Calculations on TiAgAl₃ (space group P3m1, trigonal) with PET-MAD-S 1.6 (machine-learned potential) yield an elastic constant C44 of 40.99 GPa, a Poisson's ratio (Hill average) of 0.303, a longitudinal speed of sound in a polycrystal of 5.981 km/s, a transverse speed of sound in a polycrystal of 3.181 km/s and an elastic Debye temperature of 405.0 K.
Calculations on NaLi₂P (space group R3m, rhombohedral) with DFT-HSE06 yield a formation energy of -0.59 eV/atom.
When CuInS2 (I-42d) is measured, the volume is 21.04 Å³/atom (diffraction). Calculations on chalcopyrite copper indium sulfide (space group I-42d, tetragonal) with DFT-r2SCAN yield a volume of 21.2 Å³/atom.
Calculations on Hf₄Ge₃C (space group Pm-3m, cubic) with DFT-PBEsol yield a formation energy of -0.43 eV/atom.
With v2-sregTM, we obtain for Cu₂ZnZrSe₄ (space group I-42m, tetragonal) (+1.5% [001]/[100] shear strain) a calculated smallest direct gap of 0.901 eV.
With DFT-PBEsol, we obtain for CsRb₂As (space group Fm-3m, cubic) a calculated smallest direct gap of 0.868 eV.
With AM05, we obtain for ZrNbW₂N₄ (space group Pmm2, orthorhombic) (remark: doubtful: it includes the strain energy of another functional's geometry) a formation energy of -1.08 eV/atom.
With DFT-HSE06, we obtain for manganese diboride (MnB₂) (space group P6₃/mmc, hexagonal) (lattice fixed to that of WB₂) a lowest optical phonon at the zone centre (negative if imaginary) of 108.1 cm⁻¹.